compound  space group  case  expt.  functional  workfunction [eV]
C54 TiSi2  Fddd  (100) surface, 4.8 Å film  TiSi2 (Fddd): work function = 4.53 eV (photoemission in ultrahigh vacuum)  DFT (PBE)  3.9